Computed values

crystal, symmetry, case, theory, remark, result, measured
B2 TiRu, -, "Cd_Ti center, substituted fraction x = 1/16", r2SCAN, -, substitution energy 2.2 eV, -
TiNbAl, P63/mmc, "(11-20)-oriented surface, 9.2 Å thick layer", r2SCAN, -, density of states within about 0.2 eV of the Fermi level 0.875 states/eV per atom, -
K2Al2O3F2, C2/m, -, HSE06, -, lattice constant a 11.29 Å; lattice constant b 8.197 Å; lattice constant c 6.150 Å; β of the conventional cell 91.64 °, "a = 11.217, b = 8.164, c = 6.123 Å (cell quoted from ICSD 421736, on the paper's own axes)"
Hg2Zn2S3Te, Pm, "Sb_Te center (next to 3 Hg and 1 Zn), substituted fraction x = 1/4", HSE06, "doubtful: the k-mesh, or the interpolation on it, may be too coarse", net spin moment of the cell 0.000 μB; largest spin moment on one atom 0.000 μB, -
W6Mo, Fmmm, "(0 1 0)-oriented surface, 8.9 Å thick layer", r2SCAN, -, mean distance to the nearest neighbour 2.675 Å; distance between the film's outermost nuclei 6.579 Å; shortest distance between two atoms 2.662 Å, -
PdSnTe4, P2/m, "neutral Sn_Te center (7-fold site), 24-atom host supercell, chemical potentials taken from the elemental phases", PET-OMAD-S (machine-learned potential), -, formation energy -0.2 eV, -
ThPdPb, F-43m, "neutral v_Pd center, 24-atom host supercell, chemical potentials taken from the elemental phases", r2SCAN, -, formation energy 1.9 eV, -
NbZnGa, P4/nmm, "(1 0 0)-oriented surface, 9.2 Å thick layer", HISS, doubtful: it includes the strain energy of another functional's geometry, surface energy 2.2 J/m², -
HfCoGe2, P4/nmm, -, GAM, -, density of states within about 0.2 eV of the Fermi level 0.564 states/eV per atom, -
BiInNi2O6, R3, "neutral v_In center, 40 atoms/cell", r2SCAN, -, density of states within about 0.4 eV of the Fermi level 0.273 states/eV per atom; spin polarisation near the Fermi level 12.15 %; net spin moment of the cell 5.894 μB; largest spin moment on one atom 1.329 μB, -
CoNi2Sb, P4/mmm, "Pb_Sb center, substituted fraction x = 1/8", r2SCAN, -, lattice constant a 3.660 Å; lattice constant c 3.736 Å; mean distance from the doped site to its 12 nearest neighbours 2.647 Å; change in volume per atom 0.793 %, -
AgGaBr2I2, P1, "neutral Ag vacancy, 30-atom cell, from the pure elements", AM05, doubtful: it includes the strain energy of another functional's geometry, formation energy 1.2 eV, -
LaYMg4Cd2, P4/mmm, -, HSE12, -, calculated band gap 0.0 eV, -
La6IrSn2, P-62m, -, r2SCAN, -, lattice constant a 8.522 Å; lattice constant c 4.516 Å; density 7.384 g/cm³; mean distance to the nearest neighbour 3.217 Å; shortest distance between two atoms 2.996 Å, -
Na2ThP2, P-3m1, -, HSE06, -, calculated widest gap near the Fermi level 2.025 eV; calculated gap between filled and empty levels 2.025 eV, -
V2WRh, P4/mmm, "(1 1 0)-oriented surface, 8.6 Å thick layer", vdW-DF2, -, density of states within about 0.2 eV of the Fermi level 1.042 states/eV per atom, -